cubic ZrCu4Ag (F-43m)
functional: r2SCAN
volumetric mass density: 9.03 g/cm^3
decomposition energy (negative if stable): -23 meV/atom
cohesion energy: 4.18 eV atom⁻¹
D(EF): 0.61 per eV per atom

monoclinic PdGa5Al3O14 (Cm)
functional: DD-r2SCANH with spin-orbit coupling
excess of the smallest direct bandgap over the fundamental bandgap at the DD-r2SCANH level: 0.16 eV

cubic GdLu3O6 (Ia-3)
functional: r2SCAN
remark: the magnetic order is undecided
net magnetization: 0.70 μB/atom

Ni4GaSi7 (P-43m)
functional: PBEsol
B0: 156 GPa

BaLaPd2 (Amm2)
functional: r2SCAN
B0: 34 GPa

trigonal PdAuRe2N4 (P-3m1)
functional: r2SCAN
G: 125 GPa
Young's modulus (Y): 327 GPa

triclinic Ag8Ru8O27 (P1)
functional: r2SCAN
G: 68 GPa
Young's modulus (Y): 176 GPa

triclinic MgTiGe3O9 (P-1)
functional: DD-r2SCANH with spin-orbit coupling
excess of the smallest direct bandgap over the fundamental bandgap at the DD-r2SCANH level: 0.06 eV

Ti5Fe2Ru8Sn2Si3 (R-3m), (11-20) surface
functional: r2SCAN+rVV10
surface energy per unit area: 2.66 J m⁻²

monoclinic Cs6Tl2YTe4F23 (C2/m)
functional: r2SCAN+rVV10
volumetric mass density: 4.97 g/cm^3
decomposition energy (negative if stable): 69 meV/atom
cohesion energy: 3.91 eV atom⁻¹

Ru3Sn (Cmcm)
functional: LDA
volumetric mass density: 11.82 g/cm^3
decomposition energy (negative if stable): 208 meV/atom
D(EF): 0.82 per eV per atom

cubic Li2TaAl (F-43m)
functional: r2SCAN
formation energy: 0.35 eV atom⁻¹

orthorhombic K3TaO4 (Pmn21)
functional: HSE06
calculated energy gap: 5.14 eV

MgAl3As3Te (P3m1)
functional: r2SCAN+rVV10
formation energy: -0.63 eV atom⁻¹

triclinic Ni3Nb7O20 (P-1)
functional: r2SCAN
G: 77 GPa
Young's modulus (Y): 202 GPa

tetragonal Y2(AsO4)(PO4) (I-4m2)
functional: DD-r2SCANH with spin-orbit coupling
calculated energy gap: 8.33 eV

orthorhombic HgCd2Se2S (Cmc21)
functional: a fit to the RPA's screening (on r2SCAN's bands)
screening wavenumber: 1.18 Å⁻¹

Ba5BeB2N6 (I4/mmm)
functional: HSE06 with spin-orbit coupling
calculated energy gap: 2.23 eV

Ba2CaCu2Si2 (R-3m)
functional: r2SCAN+rVV10
cell volume per atom: 27.9 Å³ per atom

Ho3Pt2 (R-3), (0001) surface
functional: r2SCAN
surface energy per unit area: 1.11 J m⁻²

monoclinic Ca7CdZn16Sb16 (C2/m), (20-1) slab
functional: r2SCAN
surface energy per unit area: 0.47 J m⁻²

orthorhombic CaNb2Se4 (Pbcm)
functional: r2SCAN
calculated energy gap: 0.70 eV

rhombohedral ScHf2N (R3m)
functional: r2SCAN
formation energy: -1.08 eV atom⁻¹

tetragonal MoFe6Sb4 (I4/mmm)
functional: r2SCAN
calculated energy gap: 0.00 eV

LiGaSe2 (Pna21), (010) surface
functional: r2SCAN
surface energy per unit area: 0.41 J m⁻²

orthorhombic Sm4Re3Al5 (Amm2)
functional: r2SCAN
volumetric mass density: 8.96 g/cm^3
decomposition energy (negative if stable): 0 meV/atom
D(EF): 0.50 per eV per atom

hexagonal Ca2Y3Ge3 (P63/mcm), (0001) slab
functional: r2SCAN
surface energy per unit area: 0.83 J m⁻²

orthorhombic LuTa2C3 (Immm), (001) slab
functional: r2SCAN
surface energy per unit area: 1.46 J m⁻²

orthorhombic WPt3 (Pmmn)
functional: r2SCAN
net magnetization: 0.00 μB/atom

orthorhombic NaLiTe (Pnma)
functional: r2SCAN+rVV10
cell volume per atom: 24.1 Å³ per atom
experiment: volume 25.07 Å³/atom (diffraction)

monoclinic Rh2Ge3Te3 (Cc)
functional: r2SCAN+rVV10
calculated energy gap: 0.00 eV

Ba3Ge2Se2 (P2/c)
functional: r2SCAN
G: 15 GPa
Young's modulus (Y): 40 GPa